Calculated properties

Calculations on the (111) surface of cuprite-type Ag2O [Pn-3m] (10.7 Å film) with vdW-DF-C09 yield an ionization energy of 4.96 eV. With PBEsol, we obtain for a (10-11)-oriented tin triphosphide surface [R-3m] (slab thickness = 5.4 Å) a density of states within about 0.2 eV of the Fermi level of 0.267 states/eV per atom. Calculations on Cd substituting for Ga in In2GaAlO6 [R3] (1 in 4) with PBE+D3(BJ) (remark: doubtful: it includes the strain energy of another functional's geometry) yield a substitution energy of 3.87 eV. With rev-vdW-DF2, we obtain for a nanosheet of GeBiSbTe4 [R3m] (2L) (remark: doubtful) an ionization energy of 4.81 eV. Calculations on a (010)-oriented ordered TaAs0.5P0.5 surface [Imm2] (slab thickness = 5.1 Å) with PBE yield a work function of 4.51 eV. With LDA, we obtain for a (001)-oriented barium tellurite surface [P2_1/m] (slab thickness = 20.3 Å) (remark: doubtful: it includes the strain energy of another functional's geometry) a surface energy of 0.30 J/m2. With r2SCAN, we obtain for LaThZn [Ima2] a mean distance from La to its 15 nearest neighbours of 3.647 Å. Calculations on a neutral Se vacancy in ordered MoSe0.5Te1.5 [P3m1] (simulation box of 24 atoms) with vdW-DF-cx (remark: doubtful) yield a net spin moment of the cell of 0.119 μB and a largest spin moment on one atom of 0.040 μB. Calculations on a (001) slab of NiFe2O3 (ca. 13 Å thick, outermost iron exchanged for copper) with PBEsol yield a work function of 4.72 eV. Measurements on Ga0.8Al0.2As (alloy, F-43m) find a band gap of 1.76 eV (film, low temperature, -400 mV bias, photocurrent onset). Calculations on a (010)-oriented ordered Ga0.8Al0.2As surface [Cm] (slab thickness = 6.0 Å) with HSE06@PBE yield a calculated band gap of 0.81 eV. With rev-vdW-DF2, we obtain for a nanosheet of GST-124 [R3m] (2L) a mean distance to the nearest neighbour of 2.986 Å, a height between the outermost atoms of 24.99 Å and a mean spacing of the layers of 13.90 Å. With LDA, we obtain for a nanosheet of NbFeSe4 [Cm] (number of layers: 1) a calculated band gap of 0.00 eV. With LDA, we obtain for a (11-20)-oriented In3NAs2 surface [P3m1] (slab thickness = 8.0 Å) a mean distance to the nearest neighbour of 2.346 Å, a distance between the film's outermost nuclei of 7.079 Å and a shortest distance between two atoms of 2.065 Å. Calculations on a (110)-oriented antifluorite dipotassium hexachloroplatinate surface [Fm-3m] (slab thickness = 10.3 Å) with PBEsol yield an electron affinity of 5.10 eV. With HSE06+D3(BJ), we obtain for ordered MgSe0.75Te0.25 [Cm] a calculated band gap of 2.95 eV. Calculations on Cd2Mg2SeTe3 [Cm] with PBEsol (remark: doubtful) yield a static dielectric constant of 9.4. Calculations on a nanosheet of ZrSSe [P-3m1] (2L) with PBE+D3(BJ) yield an electron affinity of 5.21 eV. With PBE, we obtain for a nanosheet of ordered HfTe1.75Se0.25 (remark: doubtful: the cell and its end members may not have kept one structure) an energy of mixing from HfSe2 and HfTe2 as such sheets of 1.410 meV/atom. Calculations on ordered Ba0.5Sr0.5Si2 [C222_1] with r2SCAN+rVV10 yield an energy of mixing from BaSi2 and SrSi2 in the P4332 structure of 2.558 meV/atom. Experiment gives FeNi (alloy, Fm-3m) an ordered moment of 2.6 μB (for Fe, neutron diffuse scattering). With optB88-vdW, we obtain for FeNi [P-6m2] a density of states within about 0.2 eV of the Fermi level of 0.931 states/eV per atom, a mean Fermi velocity of 3.203 10⁵ m/s, a spin polarisation near the Fermi level of -41.70 % and a largest spin moment on one atom of 2.304 μB. With HSE06, we obtain for CdCl2-type cobaltous chloride a net magnetic moment of 1.00 μB/atom. With PBEsol, we obtain for Al5Ga [C2/m] a density of states within about 0.2 eV of the Fermi level of 0.405 states/eV per atom. Calculations on the (100) surface of Ga5P2As2Sb [Imm2] (4.0 Å film) with PBEsol yield a mean distance to the nearest neighbour of 2.362 Å, a distance between the film's outermost nuclei of 5.128 Å and a shortest distance between two atoms of 2.277 Å. With r2SCAN, we obtain for a (010)-oriented GaIn2P2As surface [Imm2] (slab thickness = 18.3 Å) an ionization energy of 5.17 eV. Measurements on ZnCeSbO (P4/nmm) find a = 4.199 Å (293 K, Guinier powder X-ray diffraction). Calculations on ZnCeSbO [P4/nmm] with PBEsol yield a lattice constant a of 4.090 Å, a lattice constant c of 9.379 Å, a density of 7.266 g/cm³, a mean distance to the nearest neighbour of 2.528 Å and a shortest distance between two atoms of 2.348 Å. With HSE06@PBE, we obtain for a (100)-oriented HgK2O2 surface [I4/mmm] (slab thickness = 7.8 Å) an ionization energy of 4.10 eV. With PBEsol, we obtain for Co5O8 [F-43m] a lattice constant a of 7.928 Å. Calculations on ordered K0.25Na0.75Au2 [P3m1] with PET-MAD-S 1.6 (machine-learned potential) yield a formation energy of -0.34 eV/atom. Calculations on As replacing S in a sheet of zirconium disulphide (12.5% As-doped, at an in-plane biaxial strain of +1%) with r2SCAN yield a work function of 6.37 eV. With PBEsol, we obtain for a (010)-oriented Cu2NiPt surface [Cm] (slab thickness = 4.0 Å) a work function of 4.82 eV. Calculations on Ni3FeO4 [Pm-3m] with PET-OMat-S (machine-learned potential) (remark: not the ground state) yield a volume of 9.7 Å³/atom. Calculations on Au2Li3F5 [Immm] with r2SCAN (remark: doubtful: it includes the strain energy of another functional's geometry) yield a formation energy of -2.09 eV/atom.